compound	space group	system	method	remark	result	measured
SnSiO4	P21/c, #14	-	LDA	-	calculated band-gap energy 2.14 eV	-
alpha-NaS	P-62m	-	GLLB-SC	-	hole conductivity effective mass (directional harmonic mean) 1.219 m0	-
MoSeTe	-	nanosheet	rSCAN	doubtful	EA 3.69 eV	-
Co4GePb	P-6m2, #187	-	PBE	-	mean atomic volume 13.4 Å³ per atom	-
MgZnO2	Pm, #6	under biaxial strain of -2% in the (010) plane	PBE	-	lattice parameter along the a axis 5.579 Å; cell parameter along the b axis 3.371 Å; lattice parameter c 10.25 Å; mass density 4.194 g/cm³; mean nearest-neighbour (NN) spacing 1.981 Å; shortest bond length from Zn to its first coordination sphere 1.988 Å	-
CuPd2AuSn2	P-3m1, #164	-	PET-OMat-S (machine-learned potential)	-	lowest zone-center optical phonon frequency (negative if imaginary) 34.78 cm^-1	-
HfZrN2	P4/nmm, #129	-	MACE-MPA-0 (machine-learned potential)	-	E_f -1.78 eV atom⁻¹	-
ilmenite-type CaSnO3	-	-	HSE06@PBE	-	calculated min. direct gap 5.021 eV	-
BaK2S2	P-3m1, #164	uniaxially strained by -0.5% along [11-20]	r2SCAN+rVV10	-	average electron effective mass 0.36 m0	-
Mo6PbS8	R-3	-3% biaxial strain in the (0001) plane	PBEsol	-	lattice parameter along the a axis 8.814 Å; lattice parameter c 11.65 Å; mass density 6.605 g/cm³; mean nearest-neighbour (NN) spacing 2.419 Å; shortest bond length from Mo to its first coordination sphere 2.370 Å; longest center-to-vertex distance in the Mo coordination polyhedron 2.773 Å	unstrained Mo6PbS8 (R-3): a = 9.198, c = 11.442 Å (diffraction); unstrained Mo6PbS8 (Chevrel, R-3): density 6.18 g/cm³
Fe2CoPd	Cmmm, #65	-	PBEsol	-	density of states within about 0.2 eV of the Fermi energy 0.736 states/eV per atom; spin polarization around the Fermi energy -55.34 %; largest atomic spin magnetic moment 2.787 Bohr magnetons	-
MnBi2P2I2	R-3m, #166	under biaxial strain of -0.5% in the (0001) plane	rev-vdW-DF2	-	total magnetic moment per atom 0.70 μB/atom	-